Simulation summary

Compound  Symmetry  Case  Theory  Remark  Result  lab value
tetragonal YZrPb  P4/nmm  -  HSE06 hybrid DFT  -  volume 26.8 A^3/atom  -
orthorhombic TaNb3AsBi3  Pmm2  -  GGA-PBEsol  -  volume 21.1 A^3/atom  -
Mg3Au2Ag3  P-62m  -  LDA (VWN)  -  average DOS within approximately ±0.2 eV of the Fermi level 0.299 states/eV per atom  -
cubic Ir7Cd  Fm-3m  -  SCAN  -  volume 14.2 A^3/atom  -
chalcopyrite BeGeAs2  -  -  PET-OMat-S (machine-learned potential)  -  formation energy from the elements -0.18 eV atom⁻¹  -
hexagonal SrRhSb  P6_3/mmc  -  GGA-PBEsol  -  formation energy from the elements -0.66 eV atom⁻¹  -
CsCl-type RhIn  Pm-3m  -1.6% biaxial strain in the (110) plane  DFT-LDA  -  volume 15.6 A^3/atom  unstrained RhIn (Pm-3m): volume 16.32 Å³/atom (diffraction)
Na2TiO3  Imm2  -  r2SCAN meta-GGA  doubtful  directionally averaged hole effective mass (harmonic mean) 4.050 m0  -
rhombohedral Rb2AuI  R-3m  -  GGA-PBEsol  -  formation energy from the elements -0.84 eV atom⁻¹  -
orthorhombic titanium trisulfide  Cmcm  under biaxial strain of -1.5% in the (010) plane  r2SCAN+D3(BJ)  -  lowest zone-centre optic mode frequency (negative when imaginary) 64.83 cm^-1  -
rhombohedral barium carbonate  R3m  under biaxial strain of +1% in the (0001) plane  HSEsol  -  volume 14.6 A^3/atom  unstrained BaCO3 (Pnma): volume 15.19 Å³/atom (diffraction)
YHBrI  P63mc  -  DFT-LDA  -  elastic stiffness c13 10.93 GPa; elastic stiffness c33 38.96 GPa; elastic stiffness c44 9.35 GPa; ν (Hill average) 0.244  -
orthorhombic YZrB4  Immm  -  SevenNet-0 (machine-learned potential)  -  lowest zone-centre optic mode frequency (negative when imaginary) 165.2 cm^-1  -
trigonal Cd2ZnS3  P3m1  -  vdW-DF3-opt2  -  theoretical band gap 1.02 eV  -
MgAu4Sn  F-43m  -  HSE06 hybrid DFT  -  theoretical band gap 0.00 eV  -
triclinic ScBi2SbS6  P1  uniaxial [001] strain of +2.4%, laterally clamped  r2SCAN meta-GGA  -  ΔE vs. the undeformed cell 2.716 meV/atom; applied uniaxial stress (σ > 0 for tension) 1.310 GPa  -
Mg2HfGe3O10  Cm  -  r2SCAN meta-GGA  -  ρ 5.570 g/cc; mean distance to the closest neighbouring atom 1.892 Å; cell length a 9.787 Å; lattice constant b 3.733 Å; unit-cell parameter c 9.878 Å; lattice parameter β (conventional cell) 91.74 deg  -
orthorhombic CdSiPBi  I2_12_12_1  uniaxial [010] strain of +2.4%, laterally clamped  HSE06 hybrid DFT  -  theoretical direct band gap 0.188 eV; ΔE vs. the undeformed cell 4.508 meV/atom; applied uniaxial stress (σ > 0 for tension) 2.322 GPa  -
tetragonal HgZnPb2Bi4  I-4  -  r2SCAN+SOC  doubtful: it includes the strain energy of another functional's geometry  formation energy from the elements 0.08 eV atom⁻¹  -
orthorhombic Al5P4Sb  Imm2  -  r2SCAN meta-GGA  -  volume 22.1 A^3/atom  -
hexagonal Ca5Pd  P-62m  -  optB88-vdW  -  average DOS within approximately ±0.2 eV of the Fermi level 0.842 states/eV per atom  -
CdI2-type silicon disulfide  -  applied [11-20]–[0001] shear of +1.2%  PBEsol on HSE06 bands+SOC  -  mean mobility of electrons over crystal directions at 300 K 95.46 cm2/V·s; 300 K hole mobility μ_p, avg. over crystal directions 48.49 cm2/V·s  -
monoclinic PbSnSSe  P2/m  under biaxial strain of +1.6% in the (010) plane  r2SCAN+rVV10+SOC  -  volume 26.9 A^3/atom  -
orthorhombic In4AlP4Sb  Imm2  -  r2SCAN meta-GGA  -  volume 26.2 A^3/atom  -
Sr2CN2F2  P-3m1  -0.5% uniaxial strain along [1-100]  WC  -  ΔE vs. the undeformed cell 0.103 meV/atom; applied uniaxial stress (σ > 0 for tension) -0.349 GPa  -
trigonal Pt2PdAu3  P-3m1  -  EAM (force field)  -  elastic-constant Debye temperature T_D 185.7 K  -
trigonal BaCaLi2P2  P-3m1  -  PET-OMAD-S (machine-learned potential)  -  lowest zone-centre optic mode frequency (negative when imaginary) 80.63 cm^-1  -
orthorhombic Mo3Cu  Cmmm  -  GGA-PBEsol  -  electron-phonon coupling strength λ 0.459; mean free path of electrons at 300 K 8.573 nm  -
rhombohedral cesium dichlorobromide  R-3m  -  vdW-DF2  -  elastic-constant Debye temperature T_D 143.5 K  -
MgTa2O6  Imm2  -  HSE06+BSE  -  BSE refractive index at 589 nm 2.342  MgTa2O6 (P42/mnm): refractive index 2.18 (along c, direct focusing in a polarizing microscope)
orthorhombic manganese sulfide  Cmc2_1  -  GGA-PBEsol  -  largest atomic spin magnetic moment 3.804 μ_B  MnS (α, Fm-3m): ordered moment 5 μB (for Mn, low temperature, neutron diffraction)
CdZnSSe  Pmn21  -  r2SCAN meta-GGA  -  formation energy from the elements -0.84 eV atom⁻¹  -